[GGA-PBEsol] RbKS5 (Cm, monoclinic), with the lattice vectors of RbKSe5 (remark: doubtful): static dielectric constant = 10.8
[r2SCAN+D3(BJ)] Cs2Li4BiSb (Pmm2) (remark: doubtful): static dielectric constant = 10.3
[GGA-PBEsol] RbLi2PBr6 (R-3, rhombohedral): static dielectric constant = 11.9
[r²SCAN] Ag2SiS3 (Cmc21, orthorhombic): static dielectric constant = 9.3
[GGA-PBEsol] Sr3AsClBr2 (P4/mmm, tetragonal): static dielectric constant = 11.0
[r²SCAN] cubic CaF2, applied [110]–[001] shear of +2.25%: static dielectric constant = 7.2 [measured: CaF2 (Fm-3m): static permittivity 6.8 (at 300 K, by the method of substitution, on single crystals)]
[GGA-PBEsol] ordered In0.4Al0.6N (R3m, rhombohedral), ε_biax = +2% in the (0001) plane (remark: doubtful): static dielectric constant = 11.0
[GGA-PBEsol] Pb3O4 (Pbam, orthorhombic), ε = +4.5% along [010], all other strain components zero: static dielectric constant = 27.3 [measured: unstrained Pb3O4 (P42/mbc): static permittivity 17.8]